Crystal & Symmetry & Case & measured & Method & Remark & Result \\
\hline
hexagonal gadolinium oxide & - & -1% (0001) biaxial strain & - & SevenNet-l3i5 (machine-learned potential) & - & strain energy E$_{s}$ 2.376 meV/atom; average of the two in-plane principal stresses (tension taken as positive) -2.672 GPa \\
sanmartinite (zinc tungstate) & - & -0.75% uniaxial strain parallel to [100] & unstrained ZnWO4 (P2/c): volume = 11.07 Å³/atom (293 K, diffraction) & MACE-MPA-0 (machine-learned potential) & - & mean atomic volume 12 Å^3/atom \\
AgAu$_{2}$In & F$\bar{4}$3m & - & - & r2SCAN meta-GGA & - & mean atomic volume 18 Å^3/atom \\
spinel zinc gallate & Fd$\bar{3}$m & - & - & HSE06@PBE & - & calculated energy gap 4.3 eV \\
MgSnO$_{2}$ & P4mm & - & - & rev-vdW-DF2 & doubtful & electron effective mass m* 0.54 m_e \\
SnBi2Te4 & - & sheet, on the lattice of GeBi2Te4 & - & MS2 & - & conduction band minimum below the vacuum level 4.0 eV \\
Ca2CdSnF8 & P4mm & - & - & PBE+D3(BJ) & - & direction-averaged hole mass m$_{h}$ (harmonic mean) 3.203 m_e \\
MgB & P6$_{3}$/mmc & - & - & optB88-vdW & - & density of states within about 0.2 eV of the Fermi energy 0.247 states/eV per atom; mean magnitude of the group velocity on the Fermi surface 10.08 10⁵ m/s \\
MnFeCo$_{6}$ & P4/mmm & - & - & DFT (PBEsol) & doubtful & magnetic moment 1.5 μB per atom \\
CdCl$_{2}$ (cadmium chloride) & Pnnm & - & - & DFT (PBEsol) & - & bulk elastic modulus 33 GPa \\
Li$_{3}$VO$_{4}$ (lithium orthovanadate) & Pnma & -3% uniaxial strain parallel to [001] & unstrained Li3VO4 (Pmn21): optical gap = 3.87 eV (single crystal, UV-visible transmission edge) & B3LYP & - & calculated energy gap 5.8 eV \\
PbZnSe$_{2}$ & R$\bar{3}$m & - & - & PET-MAD-S 1.6 (machine-learned potential) & - & bulk elastic modulus 62 GPa \\